## YSc2PtGa3Ge2 [Amm2], (010) surface, 17.8 Å film
MS-B86bl results
density of states within about 0.2 eV of the Fermi level: 0.343 states/eV per atom

## CsCl-type USb
PBEsol+SOC results
density of states within about 0.2 eV of the Fermi level: 2.468 states/eV per atom
largest spin moment on one atom: 2.225 μB
largest orbital moment on one atom, in size: 2.107 μB
experiment: USb (NaCl type, Fm-3m): ordered moment 2.82 μB (for U, extrapolated to 0 K, neutron diffraction)

## Sr2AuAl intermetallic [R3m]
r2SCAN+SOC results
density of states within about 0.2 eV of the Fermi level: 0.769 states/eV per atom

## Rh2Co, (0001) film, about 13 Å thick ({111} on the underlying cubic axes)
MS-PBEl results
density of states within about 0.2 eV of the Fermi level: 1.238 states/eV per atom
spin polarisation near the Fermi level: -6.81 %
largest spin moment on one atom: 1.924 μB

## Ca6Mg2O (calcium magnesium oxide) [Fm-3m], (1 1 1) surface plane, 17.5 Å slab
mBEEF results
density of states within about 0.2 eV of the Fermi level: 0.747 states/eV per atom

## Nb8Sn intermetallic [I4/mmm], (1 1 0) surface plane, 13.9 Å slab
HSE12 results
density of states within about 0.2 eV of the Fermi level: 0.854 states/eV per atom

## LaPtGe2 (lanthanum platinum germanide) [Cmcm], (0 0 1) surface plane, 6.6 Å slab
DFT-HSE06 results
density of states within about 0.2 eV of the Fermi level: 0.589 states/eV per atom

## La4PdZn intermetallic [P4/mcc], (1 0 1) surface plane, 9.3 Å slab
DFT-r2SCAN results
density of states within about 0.2 eV of the Fermi level: 1.150 states/eV per atom

## Hf6GaBi2 intermetallic [P-62m]
DFT-HSE06 results
density of states within about 0.2 eV of the Fermi level: 0.246 states/eV per atom

## SrTaIr2Al intermetallic [I-4m2]
DFT-r2SCAN results
density of states within about 0.2 eV of the Fermi level: 0.686 states/eV per atom

## MgCoAs [Pnma], (010) surface, 5.9 Å film
DFT-PBEsol results
density of states within about 0.2 eV of the Fermi level: 0.845 states/eV per atom

## B19 TiAu martensite
DFT-r2SCAN results
density of states within about 0.2 eV of the Fermi level: 0.739 states/eV per atom
mean Fermi velocity: 3.648 10⁵ m/s
spin polarisation near the Fermi level: 11.88 %
largest spin moment on one atom: 0.991 μB
experiment: ordered moment 0.15 μB (orthorhombic Pmma, for Ti, neutron diffraction)

## GdCuGe [P63/mmc]
SOGGA results
density of states within about 0.2 eV of the Fermi level: 0.290 states/eV per atom
spin polarisation near the Fermi level: 52.19 %
largest spin moment on one atom: 6.813 μB

## Ta3Cr intermetallic, (110)-cut slab, ≈9 Å thick, Cr → Mo substitution at the outermost Cr sites
DFT-HSE06 results
density of states within about 0.2 eV of the Fermi level: 0.709 states/eV per atom

## Po [Pm-3m], (311) surface, 8.0 Å film
DFT-r2SCAN results
density of states within about 0.2 eV of the Fermi level: 0.326 states/eV per atom

## PdCuZnAl intermetallic [P4mm], (1 1 0) surface plane, 6.4 Å slab
DFT-HSE06 results
remark: doubtful
density of states within about 0.2 eV of the Fermi level: 0.316 states/eV per atom